Computed values

Crystal & Symmetry & Case & Functional & Result & experiment \\
\hline
Cu2HgSnS4 & Aem2 & - & PBEsol & formation energy per atom -0.3 eV/atom & - \\
Zr4MoGa & P4/mcc & - & HSE06 & lowest ω_opt(Γ) (< 0 if imaginary) -74.98 1/cm & - \\
Mn3CuAl4 & Pmmm & -1.2% biaxial strain in the (001) plane & PBEsol & N(E) within ~0.2 eV of EF 0.808 states/eV per atom; spin polarisation near the Fermi level -51.26 %; largest local spin magnetic moment μ_spin 1.912 μB; E_strain 4.188 meV per atom; avg. in-plane stress (+ = tension) -4.476 GPa & - \\
CaZrSeO6 & P312 & -1.6% biaxial strain in the (11-20) plane & r2SCAN & theoretical direct gap Eg,dir 2.726 eV & - \\
Ni4AgCuAl2 & R-3m & - & r2SCAN & N(E) within ~0.2 eV of EF 0.547 states/eV per atom & - \\
Hf2Pt2S3Se5 & P3m1 & - & r2SCAN+D3(BJ) & cell length a 3.670 angstrom; cell length c 23.02 angstrom; ρ 7.657 g/cm3; average nearest-neighbour interatomic distance 2.524 angstrom; shortest center-to-vertex distance in the Pt coordination polyhedron 2.427 angstrom; longest Pt–X distance (X = first-shell neighbor) 2.501 angstrom & - \\
Co3Pt4Cu5 & P3m1 & - & PBEsol+DMFT & maximum dynamically screened moment of a d shell in the paramagnetic state 1.458 μB; largest instantaneous d-shell magnetic moment 1.868 μB; quasiparticle mass enhancement 1/Z 2.625 & - \\
C6Cl4O2 & P21/c & at 1.5 GPa & r2SCAN+D3(BJ) & cell volume per atom 15 Å3/atom & C6Cl4O2 (P21/c) at ambient pressure: volume = 17.01 Å³/atom (100 K, diffraction) \\